Simulation summary

crystal, symmetry, system, theory, volume [Å³/atom], observed
TiSnPtS₆, "R3, No. 146", +2% biaxial strain in the (0001) plane, rev-vdW-DF2, 21.0, -
Cd₃S₂Te, "Cm, No. 8", +3% biaxial strain in the (001) plane, Stillinger-Weber (force field), 28.8, -
Rh₂Pd₃, "R3̄m, No. 166", at 4 GPa, r2SCAN, 14.2, -
Ca₂IrO₄, "I4/mmm, No. 139", -, SevenNet-l3i5 (machine-learned potential), 13.1, Ca2IrO4 (P-62m): volume 11.70 Å³/atom (diffraction)
ordered Ga₀.₅Al₀.₅P₀.₅Sb₀.₅, "P4̄m2, No. 115", -, WC, 24.4, -
iridium tetrafluoride (IrF₄), "Fdd2, No. 43", +1% biaxial strain in the (100) plane, PBEsol, 13.1, -
Zr₂Cu₃AgSn₄, "C222, No. 21", -, PET-OMAD-S (machine-learned potential), 19.1, -
BaCaPb4, Pnma, +4.5% biaxial strain in the (010) plane, HSE06, 35.9, -
C₈H₇Cl₄N₂O₂, "P2₁/m, No. 11", at 4.5 GPa, SCAN+rVV10, 9.8, "C8H7Cl4N2O2 (P21/m) at ambient pressure: volume 11.99 Å³/atom (100 K, diffraction)"
Ta₇Co, "Pm3̄, No. 200", -0.75% biaxial strain in the (001) plane, PET-OMAD-S (machine-learned potential), 16.8, -
cinnabar (mercuric sulfide), -, +1.5% biaxial strain in the (11-20) plane, HSE06+D3, 26.0, unstrained HgS (P3221): volume 23.55 Å³/atom (diffraction)
ZrV₂N, "Cmmm, No. 65", -, PBEsol, 13.1, -